Calculated properties

We ran Hartree-Fock on Ac4SiGeI4 in P2/m and found that its computed band gap is 5.3 eV.

When CoNi3(1 0 0) in Imm2 (6.1 Å film) is calculated with hybrid DFT (HSE06), the computed band gap is 0.0 eV.

When the (010) surface of CoNi2Te2 in Ibam (10.4 Å film) is calculated with DFT (r2SCAN), the computed band gap is 0.0 eV.

We ran vdW-DF3-opt1 on Ba2Sr2Zn in Fmmm and found that its computed band gap is 0.0 eV.

We ran DFT-PBEsol on the (100) surface of NbRuNiAl in I-4m2 (4.0 Å film) and found that its computed band gap is 0.0 eV.

When NbMoS2Se2 in C2/m is calculated with DFT (r2SCAN), the computed band gap is 0.0 eV.

We ran SOGGA on ScAu2AgGa2(11-20) in P-3m1 (8.9 Å film) and found that its computed band gap is 0.0 eV.

We ran SOGGA on the (101) surface of Y2ScCu3 in P4/mmm (6.4 Å film) and found that its computed band gap is 0.0 eV.

We ran N12-SX on a (010) film of HCdOF (about 11 Å thick (on the ordered crystal's own axes), with Cl for the outermost F) and found that its computed band gap is 3.6 eV.

We ran hybrid DFT (HSE06) on LaRuIrB2(1 0 0) in I-4m2 (3.9 Å film) and found that its computed band gap is 0.0 eV.

When TaNb2Ge2(1 0 0) in P4/mbm (6.8 Å film) is calculated with hybrid DFT (HSE06), the computed band gap is 0.0 eV.

When InAl3P2As2 in R3m is calculated with DFT (r2SCAN), the computed band gap is 1.6 eV.

When SrRuSi3 in I4mm is calculated with hybrid DFT (HSE06), the computed band gap is 0.0 eV.

When LuOF in R-3m is calculated with DD-RSH-CAM+SOC, the computed band gap is 8.8 eV.

When a (100) thin film of Cr4Ru (about 10 Å thick ({210} on the underlying cubic axes)) is calculated with DFT (LDA), the computed band gap is 0.0 eV.

When Rh2AsBi in P21/c is calculated with DFT-PBEsol, the computed band gap is 0.0 eV.

We ran hybrid DFT (HSE06) on Ti2Pt6Cu3Ag in Cm and found that its computed band gap is 0.0 eV.

When Ca3PClIBr in Pmmm is calculated with r²SCANh, the computed band gap is 2.3 eV.

We ran hybrid DFT (HSE06) on the (110) surface of Mg2Hf2Ti in I4/mmm (6.4 Å film) and found that its computed band gap is 0.0 eV.

We ran DFT-PBEsol on TiTaW4(1 0 0) in Cmmm (8.9 Å film) and found that its computed band gap is 0.0 eV.

We ran HSE06@PBE on BaZnOS in Cmc21 and found that its computed band gap is 3.6 eV. In experiments on BaZnOS (orthorhombic), the band gap is 3.9 eV.

We ran hybrid DFT (HSE06) on Cs2AuBr7(1 0 0) in I4/mmm (4.0 Å film) and found that its computed band gap is 1.7 eV.

We ran r²SCAN+D3(BJ)-ATM on the (010) surface of wolframite-type MgMoO4 in P2/c (11.4 Å film) and found that its computed band gap is 3.1 eV. As measured, bulk MgMoO4 (C2/m) has a band gap of 4.97 eV (single crystal, optical absorption edge).

When NbMoW6 in Pmmm is calculated with PBEsol+DMFT, the computed band gap is 0.0 eV.

When the (110) surface of Ti5Pd in P4/mmm (8.2 Å film) is calculated with HSE12s, the computed band gap is 0.0 eV.

We ran HSE03 on a (100) film of ScAgGa (about 9 Å thick ({11-20} on the underlying hexagonal axes), with Au for the outermost Ag) and found that its computed band gap is 0.0 eV.

When Ca4ZnO5(1 1 0) in I4 (10.4 Å film) is calculated with hybrid DFT (HSE06), the computed band gap is 3.4 eV.

We ran HSE12 on SrLaGaO4 in I4mm and found that its computed band gap is 5.3 eV.

When CaAg2GaS4(1 0 0) in I-42m (13.6 Å film) is calculated with HISS, the computed band gap is 0.0 eV.

When MnFe6Ga in P-6m2 is calculated with hybrid DFT (HSE06), the computed band gap is 0.0 eV.

We ran evGW0@r²SCAN on InBiS2 in Cm and found that its computed band gap is 1.0 eV.

When Mg3HgTe2Se2 in Cmm2 is calculated with PBEsol+D3, the computed band gap is 1.2 eV.